First-principles data

Compound  Space group  Case  lab value  Theory  Remark  Result
MoSi3C4  Cm  (010) surface, 4.6 Å film  -  MS-PBEl  -  work function 4.60 eV
CoCu₂  P2/m  (001) facet, 6.2 Å slab  -  HSEsol  doubtful: the run may have ended in a false, metastable or unconverged electronic or spin state  net magnetic moment 0.74 μB per atom
Ni2AgIn2  P3m1  (11-20) surface, 8.6 Å film  -  HSEsol  -  theoretical band gap 0.00 eV
Na₃Mn₂SbO₆  C2/m  Zn incorporated on the Mn sublattice (Zn_Mn), sublattice concentration 1/6  -  HSEsol  -  theoretical widest gap near the Fermi level 2.573 eV; theoretical gap between filled and empty levels 2.573 eV; net spin moment of the cell 5 μB; largest spin moment on one atom 4.431 μB
Ti₃VSi₂Ge₂  Pmmm  neutral missing Ge atom (Va_Ge), 32-atom host supercell, chemical potentials taken from the elemental phases  -  LDA  doubtful: it includes the strain energy of another functional's geometry  formation energy 2.43 eV
Mn₄PdNi₅  Pmmm  -  -  r2SCAN  doubtful: it relaxed to a cell whose proportions differ from the given one's by over 8%  density of states within about 0.4 eV of the Fermi level 0.568 states/eV per atom; spin polarisation near the Fermi level -48.22 %; highest zone-centre vibration of the computed cell 272.7 cm⁻¹; largest spin moment on one atom 3.836 μB
Ru₄IrNiAl₄  P4mm  -  -  r2SCAN-L  -  density of states within about 0.2 eV of the Fermi level 0.810 states/eV per atom
Rh₃Zn₂Sb  P3̄m1  (112̄0) facet, 8.7 Å slab  -  r2SCAN  -  surface energy 1.27 J/m²
Sn₂Pb₃Se₅S  C2/m  -  -  MS-PBEl  doubtful: it includes the strain energy of another functional's geometry  energy of mixing from Sn5Se5S and Pb5Se5S in the C2/m structure -38.74 meV/atom
Cu₂Ni₃Ge₂  R3̄m  neutral H in an interstitial position (Hᵢ), 28-atom host supercell, chemical potentials taken from the elemental phases  -  PBEsol  -  formation energy 0.31 eV
Ti5Sb3  -  (101) film, about 7 Å thick  -  OFR2  -  work function 3.93 eV
Hf3TaMn4  P4/mmm  -  -  MS0  -  density of states within about 0.4 eV of the Fermi level 0.699 states/eV per atom; spin polarisation near the Fermi level -30.59 %; largest spin moment on one atom 0.758 μB
Sc5Zn4Al  P4/mmm  (101) surface, 6.5 Å film  -  r2SCAN  -  density of states within about 0.2 eV of the Fermi level 0.860 states/eV per atom
Ga₆PSb₅  Pm  neutral missing Ga atom (v_Ga) (site 2 of 6), supercell of 24 atoms  -  r2SCAN  -  density of states within about 0.4 eV of the Fermi level 0.311 states/eV per atom
Fe3B  Pnma  (010) surface, 16.3 Å film  -  HSE06  doubtful  work function 3.57 eV
Zn4S2SeTe  Pmm2  neutral Se-on-S antisite, 32-atom cell, from the pure elements  -  r2SCAN  -  formation energy 0.19 eV
ZrCoGe  Cmc21  -  -  r2SCAN  -  density of states within about 0.4 eV of the Fermi level 0.842 states/eV per atom
MgNi₂Al  Fm3̄m  (110) facet, 6.2 Å slab  -  r2SCAN  -  work function 4.42 eV
ScIn₃GaN₅  R3m  neutral missing N atom (v_N) (next to 1 Ga and 3 In), supercell of 30 atoms  -  r2SCAN+D3(BJ)  doubtful  net spin moment of the cell 0.125 μB; largest spin moment on one atom 0.014 μB
HfO2  C2/m  -  HfO2 (P21/c): volume 11.53 Å³/atom (diffraction)  PBEsol  -  volume 14.4 Å³ per atom
rock-salt HfN  Fm-3m  -  -  MS-B86bl  -  density of states within about 0.4 eV of the Fermi level 0.302 states/eV per atom
Zr6CN  P-31c  P substituting for N, 1 in 4  -  PBEsol  -  density of states within about 0.4 eV of the Fermi level 0.908 states/eV per atom
Ca₂Pd₆Sn  P3̄  neutral missing Pd atom (v_Pd), supercell of 27 atoms  -  r2SCAN  -  mean outward shift of the defect site's first shell of neighbours -0.030 Å; largest shift of a host atom 0.134 Å
2H-tantalum disulphide  -  Sn incorporated on the S sublattice (Sn_S), 25% Sn substitution  -  rVV10  -  density of states within about 0.4 eV of the Fermi level 0.626 states/eV per atom